cubic diamond (carbon), +0.5% biaxial strain in the (111) plane | PBEsol | E_strained − E_unstrained: 1.044 meV/atom | average of the two in-plane principal stresses (tension taken as positive): 6.245 GPa
WZ aluminum arsenide, +3% biaxial strain in the (0001) plane, other dimensions held | PBE+D3(BJ) (remark: without LO-TO splitting) | highest-frequency Γ mode without LO–TO splitting: 344 cm^-1; vs lab value: unstrained AlAs (zinc blende, F-43m): highest zone-centre phonon 363 cm⁻¹ (Raman)
Ge1 Sb2 Se2 Te2 in R-3m | PBEsol | lattice constant a: 4.118 Å | unit-cell edge length c: 37.26 Å | calculated density: 6.641 g/cc | nearest-neighbor distance averaged over all atoms: 2.873 Å | shortest Te–neighbor distance in the first coordination shell: 2.891 Å | maximum first-shell Te–neighbour separation r_max: 3.103 Å
rock-salt indium monoselenide | PBE+D3 | K_0: 54 GPa; vs lab value: bulk modulus 51.2 GPa (rock-salt, high-pressure phase, equation of state extrapolated to zero pressure, powder XRD)
Mo3 Re1 Se8 in Pmm2 | LDA | N(E) within ~0.4 eV of E_F: 0.230 states/eV per atom
Fe2 Ni5 Pt1 in Pmmm, -3% biaxial strain in the (001) plane | MS2 | N(E) within ~0.2 eV of E_F: 0.648 states/eV per atom | spin polarisation of the electronic states near the Fermi level: -51.08 % | maximum site-projected spin moment: 3.125 μB
Al3 As1 N1 P1 in P3m1, -2.4% uniaxial strain along [0001] | PBEsol | E_strained − E_unstrained: 6.044 meV/atom | σ (uniaxial, tension positive): -4.554 GPa
La1 Mg2 Ni9 in R-3m, -0.5% biaxial strain in the (0001) plane | PBEsol | average volume per atom: 13.1 A^3/atom